compound & space group & case & observed & functional & remark & result \\
\hline
HfMn6Sn6 & P6/mmm & - & ordered moment 2.18 μB (powder, for Mn, 2 K, neutron diffraction) & GGA-PBE & - & density of states within about 0.4 eV of the Fermi level 0.523 states/eV per atom; spin polarisation near the Fermi level -3.23 %; largest spin moment on one atom 2.277 μB \\
WCo2Ni2Si7 & R3m, no. 160 & - & - & GGA-PBEsol & - & density of states within about 0.4 eV of the Fermi level 0.334 states/eV per atom \\
CrN (chromium mononitride) & I4/mmm, no. 139 & (001) in-plane biaxial strain of +1.2% & - & r²SCAN & doubtful & density of states within about 0.4 eV of the Fermi level 0.144 states/eV per atom \\
Ge3Ga2Te6 & R3m & +3% biaxial strain in the (0001) plane, other dimensions held & - & LDA & - & density of states within about 0.4 eV of the Fermi level 0.347 states/eV per atom \\
MgAl2 & Cmmm, no. 65 & - & - & PBE+D3(BJ) & doubtful: the cell isn't fully relaxed & density of states within about 0.4 eV of the Fermi level 0.377 states/eV per atom; energy relative to the I4/mmm order 11.70 meV/atom \\
Ti3V2Si3 & P6_3/mcm, no. 193 & (10-10) in-plane biaxial strain of +1.5% & - & r²SCAN & - & density of states within about 0.4 eV of the Fermi level 0.633 states/eV per atom; energy relative to the unstrained cell 5.825 meV/atom; mean in-plane stress, positive in tension 4.611 GPa \\
VCo2NiSi2 & Pmc2_1, no. 26 & - & - & r²SCAN & - & density of states within about 0.4 eV of the Fermi level 0.648 states/eV per atom; spin polarisation near the Fermi level 15.68 %; largest spin moment on one atom 1.203 μB \\
NbIrGe & Pnma & +0.75% biaxial strain in the (001) plane & - & GGA-PBE & - & density of states within about 0.4 eV of the Fermi level 0.495 states/eV per atom; energy relative to the unstrained cell 1.821 meV/atom; mean in-plane stress, positive in tension 2.604 GPa \\
antiperovskite Co3InN & - & spins antiparallel between neighbouring (111) planes & - & GGA-PBEsol & - & density of states within about 0.4 eV of the Fermi level 1.051 states/eV per atom; largest spin moment on one atom 0.479 μB; energy relative to the ferromagnetic start 34.49 meV per Co atom \\
Pt2NiCu9 & P4/mmm, no. 123 & - & - & rSCAN & doubtful & density of states within about 0.4 eV of the Fermi level 0.431 states/eV per atom \\
Sr4SbNbO8 & C2/m, no. 12 & - & - & GGA-PBEsol & doubtful & density of states within about 0.4 eV of the Fermi level 0.141 states/eV per atom \\
CdCuSSe & R3m, no. 160 & lattice parameters set to CdMnSSe values & - & r²SCAN & - & density of states within about 0.4 eV of the Fermi level 0.595 states/eV per atom \\